First-principles data

Formula & Space group & System & Method & Remark & Result & measured \\
\hline
ScHfZr2N4 & P2/m & - & DFT (PBEsol) & - & density of states within about 0.2 eV of the Fermi level 0.271 states/eV per atom; shear modulus (Hill average) 171.4 GPa; Young's modulus (Hill average) 421.2 GPa; Poisson's ratio (Hill average) 0.229; longitudinal speed of sound in a polycrystal 7.650 km/s; transverse speed of sound in a polycrystal 4.536 km/s & - \\
BaMoO4 & I41/amd & - & DFT (r2SCAN) & - & mean electron effective mass 1.12 m_e & - \\
Sr4Ca2SnGeS8 & C2/m & - & hybrid DFT (HSE06) & - & calculated smallest direct gap 2.572 eV & - \\
Rb2MgGeS4 & I-42m & - & DFT (PBEsol) & - & elastic constant C13 9.17 GPa; elastic constant C33 92.49 GPa; elastic constant C44 10.45 GPa; Poisson's ratio (Hill average) 0.275; longitudinal speed of sound in a polycrystal 3.726 km/s; transverse speed of sound in a polycrystal 2.077 km/s & - \\
CrPt & Pmma & - & DFT (PBEsol) & - & volume 13 Å³/atom & - \\
URhAl & P-62m & uniaxial strain ε = +0.75% along [0001] & DFT (r2SCAN) & - & volume 19 Å³/atom & unstrained URhAl (P-62m): volume 18.79 Å³/atom (diffraction) \\
V4Co5Sb5 & I-4 & under biaxial strain of +1% in the (100) plane & DFT (r2SCAN) & doubtful & hole mass (harmonic mean over directions) 1.585 m_e & - \\
BaCa3Rh6Cu2 & R3m & - & optB88-vdW & - & density of states within about 0.4 eV of the Fermi level 0.949 states/eV per atom & - \\
Ag5Al3 & P3m1 & - & EAM (force field) & - & elastic constant C44 20.40 GPa; Poisson's ratio (Hill average) 0.367; longitudinal speed of sound in a polycrystal 4.207 km/s; transverse speed of sound in a polycrystal 1.927 km/s; elastic Debye temperature 251.9 K & - \\
ScBiO4 & Cmmm & - & DFT (PBEsol) & - & volume 13 Å³/atom & - \\
perovskite TlMnF3 & - & uniaxial strain ε = +2% along [001] & hybrid DFT (HSE06) & - & calculated band gap 4.2 eV & - \\
Ag2Cu4Pt & Imm2 & uniaxial strain ε = +2.4% along [100] & EAM (force field) & doubtful: it relaxed to a cell whose proportions differ from the given one's by over 8% & uniaxial stress, positive in tension 0.625 GPa & - \\
Mg2Cd3ZnO6 & P2/m & uniaxial strain ε = -1% along [010] & DFT (r2SCAN) & - & mean electron effective mass 0.21 m_e & - \\
Mg4Ta2O9 & P3 & - & SevenNet-l3i5 (machine-learned potential) & - & elastic Debye temperature 386.6 K & - \\
C4H6N6O3 & C2/c & external pressure of 1 GPa & DD-RSH-CAM & - & calculated band gap 5.3 eV & - \\
TaMn4Al3 & P4/mmm & - & DFT (PBEsol) & - & density of states within about 0.2 eV of the Fermi level 0.878 states/eV per atom; spin polarisation near the Fermi level -77.55 %; largest spin moment on one atom 1.994 μB & - \\
AgNi8In3 & R3m & external pressure of 7.5 GPa & DFT (r2SCAN) & - & lattice constant a 4.769 Å; lattice constant c 23.35 Å; density 9.984 g/cm³; mean distance to the nearest neighbour 2.501 Å; shortest distance from Ag to its first shell of neighbours 2.771 Å; longest distance from Ag to its first shell of neighbours 2.879 Å & - \\
Ga2BiSbO8 & Immm & - & revTPSS & doubtful: it includes the strain energy of another functional's geometry & formation energy -1.4 eV/atom & - \\
Sr2NiCuAs2 & P-6m2 & - & PBEsol+SOC & - & density of states within about 0.2 eV of the Fermi level 0.466 states/eV per atom & - \\
LaNi2Ga & P63/mmc & - & HISS & without LO-TO splitting & highest zone-center phonon frequency 232 cm-1 & - \\
BaCaSeTe & R3m & - & vdW-DF & - & calculated band gap 1.9 eV & - \\
SnGe2Si2 & Imm2 & - & SevenNet-0 (machine-learned potential) & - & shear modulus (Hill average) 21.43 GPa; Young's modulus (Hill average) 57.45 GPa; Poisson's ratio (Hill average) 0.341; Vickers hardness (empirical estimate) 3.235 GPa; longitudinal speed of sound in a polycrystal 4.500 km/s; transverse speed of sound in a polycrystal 2.211 km/s & - \\
Ba2NiF6 & P-3m1 & - & r²SCAN+SOC & - & net magnetic moment 0.2 μB/atom & - \\
BaWPO6 & P312 & - & DFT (PBEsol) & - & lowest optical phonon at the zone centre (negative if imaginary) 86.51 cm⁻¹ & - \\
Ag4SiGeS6 & Cm & external pressure of 8 GPa & DFT (PBEsol) & - & volume 18 Å³/atom & - \\
Sr2PdLiAs2 & Pmma & - & SCAN+rVV10 & - & calculated band gap 0.0 eV & - \\
Ge2MoTe4 & C2/m & - & DFT (PBEsol) & - & volume 26 Å³/atom & - \\
C10H8N6 & P21 & external pressure of 0.5 GPa & rVV10 & - & calculated band gap 3.6 eV & - \\
C7H9NO2S & P1 & external pressure of 2 GPa & HSE06+D3 & doubtful & hole mass (harmonic mean over directions) 2.246 m_e & - \\
C2H5NO2 & P1 & external pressure of 4 GPa & PBEsol+D3(BJ) & doubtful: it includes the strain energy of another functional's geometry & enthalpy relative to the P31 structure -2.02 meV/atom & - \\
CoPtNiSi3 & Pmm2 & -3.6% uniaxial strain along [100] & DFT (r2SCAN) & - & volume 13 Å³/atom & - \\
La2CoAg & R-3m & - & DFT (r2SCAN) & - & formation energy 0.0 eV/atom & - \\